We ran HSE06 on the (110) face of Al₃V₂ (#213) (9.4 Å thin film) and found that its computed band gap Eg is 0.00 eV.

When NbScO₄ (#12) is calculated with LDA, the computed band gap Eg is 3.27 eV. As measured, NbScO4 (monoclinic wolframite-type, P2/c) has a band gap of 4.8 eV (powder, UV-vis diffuse reflectance).

We ran SG4 on the (112̄0) face of AlInPt₂Mg₄ (#187) (11.2 Å thin film) and found that its computed band gap Eg is 0.00 eV.

We ran HSE06 on the (001) face of In₈Mg (#139) (7.3 Å thin film) (remark: doubtful) and found that its computed band gap Eg is 0.36 eV.

We ran LDA on the (100) face of FeTi₄ (#87) (10.6 Å thin film) and found that its computed band gap Eg is 0.00 eV.

We ran r2SCAN+SOC on BiSc₃Te₂ (#71) and found that its computed band gap Eg is 0.00 eV.

When the (110) surface of CaBi2O4 (C2/m) (13.3 Å film) is calculated with r2SCAN+D3(BJ)-ATM, the computed band gap Eg is 2.43 eV.

We ran HSE06 on the (110) face of TaInO₃ (#12) (12.5 Å thin film) and found that its computed band gap Eg is 2.39 eV.

We ran HSE06 on the (010) face of Mg₃S₂Se (#71) (10.6 Å thin film) and found that its computed band gap Eg is 3.17 eV.

We ran HSE06 on Zn₂Hg₂CdSe₅ (#160) and found that its computed band gap Eg is 0.76 eV.

When the (010) face of VNb₅ (#12) (6.8 Å thin film) is calculated with optB88-vdW, the computed band gap Eg is 0.00 eV.

When MgHgTe2 (Pmn21) is calculated with GLLB-SC, the computed band gap Eg is 1.31 eV.